{"compound": "trigonal AlGeMo", "space_group": "P3212, no. 153", "method": "DFT (PBEsol)", "density of states within about 0.2 eV of the Fermi level [states/eV per atom]": 0.595}
{"compound": "rhombohedral C2GeSi", "space_group": "R3m, no. 160", "system": "ε_[0001] = +1%, uniaxial", "method": "hybrid DFT (HSE06)", "calculated smallest direct gap [eV]": 2.917}
{"compound": "RbNaZn2As2", "space_group": "P-3m1", "system": "on the lattice of RbNaZn2P2", "method": "r2SCANh", "calculated smallest direct gap [eV]": 1.524}
{"compound": "CuPS3", "space_group": "P42/mnm", "system": "at 8 GPa", "method": "PBEsol+U", "calculated band gap [eV]": 0.86, "experiment": "CuPS3 (P42/mnm) at ambient pressure: band gap 2.2 eV (298 K, UV-vis diffuse reflectance)"}
{"compound": "orthorhombic CuMgO2", "space_group": "Cmme, no. 67", "system": "ε_[010] = +1.5%, uniaxial", "method": "hybrid DFT (HSE06)", "calculated band gap [eV]": 0.00}
{"compound": "tetragonal AsCsMg", "space_group": "P4/nmm, no. 129", "method": "DFT (PBEsol)", "hole mass (harmonic mean over directions) [m_e]": 0.667, "shear modulus (Hill average) [GPa]": 16.45, "Young's modulus (Hill average) [GPa]": 39.24, "elastic constant C11 [GPa]": 59.07, "elastic constant C12 [GPa]": 7.61}
{"compound": "Cs2Na2HgAs2", "space_group": "R-3m", "method": "DFT (PBEsol)", "remark": "without LO-TO splitting", "highest zone-center phonon [cm⁻¹]": 238}
{"compound": "rhombohedral MgPb4Se2Te3", "space_group": "R3m, no. 160", "method": "DFT-LDA", "remark": "doubtful: it includes the strain energy of another functional's geometry", "formation energy [eV per atom]": -0.27}
{"compound": "orthorhombic MgSnO3 (magnesium metastannate)", "space_group": "Cmcm, no. 63", "method": "mBEEF", "calculated band gap [eV]": 2.74, "experiment": "MgSnO3 (phase not stated): optical gap 3.38 eV (film, direct allowed, spray-deposited from 1:1 Mg:Sn solution, annealed at 500 C, Tauc plot)"}
{"compound": "hexagonal Ni2Ta", "space_group": "P6/mmm, no. 191", "method": "DFT (r2SCAN)", "formation energy [eV per atom]": -0.14}
{"compound": "rhombohedral C2TaTi3", "space_group": "R-3m, no. 166", "method": "AM05", "density of states within about 0.4 eV of the Fermi level [states/eV per atom]": 0.652}
{"compound": "PoCl", "space_group": "C2/m", "method": "r2SCAN+rVV10", "hole mass (harmonic mean over directions) [m_e]": 0.846}